Computed values

r2SCAN gives tetragonal In3Pd12Pa [P4/mmm] a computed band gap of 0.00 eV.
HSE06 gives monoclinic TaGaO4 [C2/m] a computed band gap of 5.83 eV. As measured, TaGaO4 (P2/c) has a band gap of 4.61 eV (powder, diffuse reflectance).